Calculated properties

Formula & Symmetry & System & Theory & Result & experiment \\
\hline
Sn₄SiGe₃ & Cm, monoclinic & -3% (001) biaxial strain & PBEsol & longest center-to-vertex distance in the Si coordination polyhedron 2.563 Å; out-of-plane strain ε⊥ for the (001) orientation 2.358 % & - \\
Ga₂TeSe & P6₃mc, hexagonal & - & GW (G0W0@PBE) & theoretical minimum direct band gap 1.142 eV & GaTe0.5Se0.5 (alloy, monoclinic, C2/m): band gap 1.8 eV (nanostructure, photoluminescence) \\
W₃Mo₅N₈ & Cm, monoclinic & +1.5% uniaxial deformation along [001], cell otherwise fixed & PBE & mean nearest-neighbour (NN) spacing 2.170 Å; d_min(Mo–first shell) 2.150 Å; longest center-to-vertex distance in the Mo coordination polyhedron 2.292 Å & - \\
Pt₂GeSi & Cm, monoclinic & - & r²SCAN & DOS within ~0.4 eV of EF 0.229 states/eV per atom & - \\